crystal & symmetry & system & functional & cell volume per atom [Å^3/atom] & experiment \\
\hline
ordered Na$_{0.5}$Li$_{0.5}$H & No. 123 & +1% (001) biaxial strain & PBEsol & 11.3 & - \\
YVCoAu & No. 38 & at a pressure of 10 GPa & PBE & 17.3 & - \\
Ti2Au3In3 & Amm2 & at 6 GPa & MACE-MPA-0 (machine-learned potential) & 17.9 & - \\
WReTe$_{4}$ & No. 187 & - & vdW-DF-cx & 24.9 & - \\
wurtzite gallium(III) phosphide & - & - & PBEsol & 20.1 & GaP (F-43m): volume = 20.24 Å³/atom (diffraction) \\
YAg$_{4}$In & No. 216 & -1% (001) biaxial strain & LDA & 18.6 & - \\
IrCoCuAl & No. 216 & - & PET-OMat-S (machine-learned potential) & 12.7 & - \\
Ga$_{2}$NAs & No. 8 & -1% (001) biaxial strain & r2SCAN & 16.3 & - \\
ZrAg & No. 166 & - & PET-MAD-S 1.6 (machine-learned potential) & 20.4 & ZrAg (P4/nmm): volume = 19.85 Å³/atom (diffraction) \\
PbFBr & No. 129 & - & PET-MAD-S 1.6 (machine-learned potential) & 22.5 & volume = 22.10 Å³/atom (diffraction) \\
WC-type molybdenum phosphide & - & - & optB88-vdW & 14.7 & volume = 14.35 Å³/atom (diffraction) \\
rutile niobium dioxide & - & - & CHGNet 0.3.0 (machine-learned potential) & 12.2 & NbO2 (I41/a): volume = 11.59 Å³/atom (diffraction) \\
ordered Ga$_{0.75}$Al$_{0.25}$N & No. 6 & -2% (001) biaxial strain & GFN1-xTB (tight binding) & 12.5 & - \\
HfSSe & No. 156 & - & optB88-vdW & 24.0 & - \\
Ta$_{2}$NbN$_{3}$ & No. 174 & -1.2% (0001) biaxial strain & PBE & 11.4 & - \\
GeBiSbS$_{4}$ & No. 119 & at a pressure of 6 GPa & LDA & 21.1 & - \\
SnTi$_{2}$O$_{6}$ & No. 5 & - & PBE & 19.8 & - \\
calcium ruthenium trioxide & No. 140 & - & PBEsol & 11.3 & CaRuO3 (Pnma): volume = 11.29 Å³/atom (diffraction) \\
FePt$_{2}$Ni$_{9}$ & No. 65 & +3% (001) biaxial strain & SevenNet-0 (machine-learned potential) & 11.8 & - \\
Sr$_{2}$ZrNbO$_{6}$ & No. 123 & at a pressure of 3 GPa & PBE & 13.7 & - \\
Pb2HfNbO6 (lead hafnium niobium oxide) & P4/mmm & ordered, space group P4/mmm, 33% unlike pairs & PBEsol & 13.6 & - \\
CrCTe & No. 31 & +1% (010) biaxial strain & MACE-MPA-0 (machine-learned potential) & 15.3 & - \\
BaFeSTe & Pmm2 & - & PBEsol & 25.6 & - \\
indium(I) iodide & No. 63 & at a pressure of 1.5 GPa & r2SCAN & 35.0 & InI (Cmcm) at ambient pressure: volume = 37.35 Å³/atom (diffraction) \\
Hf$_{2}$ZrTiO$_{8}$ & No. 111 & - & PBE & 10.9 & - \\
MgZn$_{5}$O$_{6}$ & No. 8 & - & rigid-ion Morse (force field) & 11.7 & - \\
beta-palladium hydride & - & - & MACE-MPA-0 (machine-learned potential) & 9.0 & volume = 8.12 Å³/atom (diffraction) \\
Ti$_{3}$VO$_{8}$ & No. 8 & -0.5% (001) biaxial strain & MACE-MPA-0 (machine-learned potential) & 12.2 & - \\
PtNi$_{2}$Cu$_{4}$ & No. 160 & under uniaxial strain of +1% in the [0001] direction & EAM (force field) & 11.9 & - \\
YScTa$_{2}$O$_{8}$ & No. 3 & under uniaxial strain of +1.5% in the [100] direction & MACE-MPA-0 (machine-learned potential) & 12.6 & - \\
MnP-type palladium monosilicide & No. 62 & - & LDA & 14.2 & volume = 14.65 Å³/atom (diffraction) \\
Mn3SnP4O16 & Pm & - & PBE+U & 12.7 & - \\